When shannonite (Pb₂O(CO₃)) is calculated with r2SCAN+rVV10, the volume is 15.1 Å³ per atom. Experimentally, Pb2O(CO3) (P212121) has a volume of 15.43 Å³/atom (diffraction).
We ran DFT-r2SCAN on Er2Ni3Si5 (Ibam) and found that its volume is 14.6 Å³ per atom.
We ran DFT-r2SCAN on DyMn₂Si₂ (I4/mmm, tetragonal) and found that its volume is 15.7 Å³ per atom.
When KAuO (I4/mmm, tetragonal) is calculated with r2SCAN+U, the volume is 21.6 Å³ per atom.
When Na₂IrO₃ (C2/m, monoclinic) is calculated with DFT-r2SCAN, the volume is 11.3 Å³ per atom.
We ran r2SCAN+rVV10 on hcp Lu and found that its volume is 28.8 Å³ per atom. When it is measured, the volume is 29.69 Å³/atom (diffraction).
We ran r2SCANh on MAX-phase Ti₂GaN and found that its volume is 12.8 Å³ per atom.
When Pr2Ti2O5S2 (I4/mmm) is calculated with DFT-HSE06, the volume is 15.7 Å³ per atom.